- intermetallic AlCu (space group P-6m2), (11-20)-oriented surface, film thickness 5.5 Å: LDA WF 4.20 eV
- intermetallic PtCu4 (space group Immm): MACE-MPA-0 (machine-learned potential) volume per atom 12.8 Å³/atom
- Zn2GaAlIn2O8 (space group C2/m): GGA-PBE ΔH_mix relative to Zn2GaAl3O8 (R-3m) and Zn2GaIn3O8 (R-3m) 33.20 meV per atom
- intermetallic CoNiAl2 (space group P4/mmm): LDA net magnetic moment μ 0.12 Bohr magnetons per atom
- MgAl2O4 spinel (space group Fd-3m): rigid-ion Morse (force field) volume per atom 9.4 Å³/atom [measured: volume = 9.45 Å³/atom (diffraction)]
- Sb2Te3, sheet: PBEsol+D3(BJ) E_vac − E_CBM 4.11 eV
- Cr4MnVO8 (space group F-43m): TPSS (remark: not the ground state; doubtful: it includes the strain energy of another functional's geometry) ΔH_mix relative to Cr2VO4 (Fd-3m) and Cr2MnO4 (Fd-3m) 135.2 meV per atom
- yttrium aluminum oxide YAlO3 (space group R32), neutral missing yttrium atom, 40-site supercell: r²SCAN net spin magnetization integrated over the cell 3 μB, highest spin magnetic moment among all atomic sites 0.467 μB
- aluminum indium oxide AlInO3 (space group R3c): GGA-PBE electron effective mass m* 0.27 m0
- GeBi2SeTe3 (space group R3m), sheet, 1 layer: PET-OMat-S (machine-learned potential) (remark: doubtful: it includes the strain energy of another functional's geometry) formation energy 0.03 eV atom⁻¹
- hafnium zirconium titanium oxide HfZr2TiO8 (space group Pmm2): GGA-PBE frequency of the highest optical mode at Γ in the computed cell 669.5 cm^-1
- copper gallium aluminum oxide Cu2GaAlO4 (space group P-3m1), (11-20)-oriented surface, film thickness 7.4 Å: GGA-PBE ionization potential (IP) 4.73 eV
- Si6Sn5Ge (space group Cm): PET-OMat-S (machine-learned potential) volume per atom 26.8 Å³/atom
- intermetallic CrFeCoZn (space group F-43m): MACE-MPA-0 (machine-learned potential) elastic constant C11 125.8 GPa, elastic constant C12 155.8 GPa, elastic constant C44 95.61 GPa
- In5As4Sb (space group I-4), neutral interstitial arsenic, 30-site supercell: GGA-PBE maximum atomic displacement in the host lattice 0.908 Å
- cubic CsO4Cl (space group F-43m), (001)-oriented surface, film thickness 8.1 Å: GGA-PBE γ_surf 0.05 J m-2